Computed values

Crystal; Symmetry; System; Functional; Result; expt.
Cu5V2O10; P21/c; (001) surface; r2SCAN+U; "adsorption energy for H2O bound to a cationic metal or metalloid centre -0.62 eV; adsorption energy for NH3 bound to a cationic metal or metalloid centre -1.03 eV; E_ads(H2O) − E_ads(NH3) on a metal or metalloid ion 0.42 eV"; -
intermetallic BaAu2; P6/mmm, hexagonal; -; r2SCAN meta-GGA; "D_calc 10.36 g/cm³; E_hull (compound itself excluded from the hull) -63 meV per atom; cohesive energy (E_coh) 3.78 eV atom⁻¹; electronic DOS g(EF) 0.29 per eV per atom"; -
HfBi2; Pnnm; -; r2SCAN meta-GGA; volume per atom 26.9 Å3/atom; -
Ti5O2; C2/c; -; r2SCAN meta-GGA; volume per atom 12.9 Å3/atom; -
inverse spinel MgFe2O4; Imma, orthorhombic; -; r2SCAN+U; "modulus of elasticity in shear 83 GPa; elastic modulus (E) 217 GPa"; MgFe2O4 (alloy, Fd-3m): shear modulus 80.1 GPa (ultrasonics at 300 MPa)
KLiF2; P4/nmm; -; r2SCAN+rVV10; "modulus of elasticity in shear 16 GPa; elastic modulus (E) 43 GPa"; -
SrGaAlS4 (strontium gallium aluminum sulfide); Fddd, orthorhombic; -; an estimate of Ce³⁺'s light (r2SCAN+U ΔSCF and a learned potential's force constants, scaled to measurement); predicted energy of the 5d–4f luminescence of Ce³⁺ 2.97 eV; -
In10Si2O19; Cmc21, orthorhombic; -; HSEsol; magnetic moment per atom 0.00 μB/atom; -